First-principles data

BiHgO2I (space group C2/c) by HSE06 -> calculated band gap Eg 2.33 eV
Gd2O3 (gadolinium(III) oxide) (space group Pnma) by PBE -> atomic volume 15.1 Å³/atom; vs experiment: Gd2O3 (Ia-3): volume = 15.70 Å³/atom (diffraction)
ordered Na0.5Li0.5Si (space group C2/c) by LDA -> theoretical density 1.74 g/cc
SrBe2N2 (space group P4/mbm) by HSE06 -> calculated min. direct gap 1.92 eV
Mg2Pd3Zn2Pb (space group P63/mmc), no spin by r2SCAN -> atomic volume 17.9 Å³/atom
Al1 K1 Ni2 O6 (space group P1) by r2SCAN+rVV10 -> E_f -1.79 eV atom⁻¹
ErBrF2 (space group P42/mnm) by r2SCAN (remark: 4f moments left out) -> net magnetization 0.00 μB per atom
F3 O3 Rb1 Tl2 W1 (space group R3) by r2SCAN+rVV10 -> E_f -2.32 eV atom⁻¹
O7 P2 V1 (space group Fdd2) by r2SCAN+U -> atomic volume 12.8 Å³/atom; vs experiment: O7 P2 V1 (P21): volume = 12.38 Å³/atom (diffraction)
Co1 Ga4 Zn1 Zr1 (space group P4/mmm), non-spin-polarized by r2SCAN -> E_f -0.43 eV atom⁻¹
Ca1 Fe1 Te4 Y1 (space group Pmm2) by r2SCAN -> atomic volume 33.6 Å³/atom
Cs2 Ir1 Li4 O6 (space group P-3m1) by r2SCAN -> net magnetization 0.00 μB per atom